DFT results

compound & space group & case & functional & average volume per atom [A^3/atom] & expt. \\
\hline
cubic pyrochlore Pb2Ta2O7 & - & P = 3 GPa & GGA-PBE & 14.1 & - \\
Bi4SeS5 & P21/m & - & GGA-PBEsol & 24.8 & - \\
LuZrNbAl & Pmm2 & - & PET-MAD-S 1.6 (machine-learned potential) & 21.0 & - \\
MgSiN2 & P-6m2 & - & GGA-PBE & 10.0 & - \\
B1 HfN & - & P = 4.5 GPa & TPSS & 11.4 & HfN (Fm-3m) at ambient pressure: volume = 11.53 Å³/atom (diffraction) \\
Li2MnFeO4 & P2 & under uniaxial strain of +1.5% in the [010] direction & GGA-PBEsol & 8.7 & - \\
ScBP2 & P-3m1 & P = 5 GPa & MACE-MPA-0 (machine-learned potential) & 14.5 & - \\
Cu6InAuS4 & R-3 & - & PET-OMAD-S (machine-learned potential) & 15.5 & - \\